SCAN gives trigonal ordered Ge0.5Si0.5O2 (space group P321) a V/N of 16.7 Å³ per atom.
PET-MAD-S 1.6+D3(BJ) (machine-learned potential) gives monoclinic Hg6 O7 Si2 (space group C2/m) (+1.6% uniaxial strain along [100]) a V/N of 16.6 Å³ per atom. As measured, unstrained Hg6 O7 Si2 (C2/m) has a volume of 16.74 Å³/atom (diffraction).
PBEsol gives trigonal C1 Ge1 Si2 (space group P3m1) a V/N of 15.5 Å³ per atom.
PBE+U gives orthorhombic Eu2 Mn3 O5 (space group Immm) a V/N of 14.0 Å³ per atom.
PET-MAD-S 1.6 (machine-learned potential) predicts that tetragonal ordered Mg0.2Hg0.8Se0.4Te0.6 (space group I-4m2) has a V/N of 32.4 Å³ per atom.
PBEsol gives monoclinic ordered Al0.625In0.125Ga0.25Sb0.25As0.75 (space group Pm) (-1% uniaxial strain along [010]) a V/N of 24.8 Å³ per atom.
PBE predicts that tetragonal B1 Ga1 P2 (space group P-4m2) has a V/N of 15.9 Å³ per atom.
r2SCAN gives trigonal Bi2 Ca1 Mg2 (space group P-3m1) (+3% uniaxial strain along [0001]) a V/N of 30.7 Å³ per atom. In experiments on unstrained Bi2 Ca1 Mg2 (P-3m1), the volume is 29.57 Å³/atom (173 K, diffraction).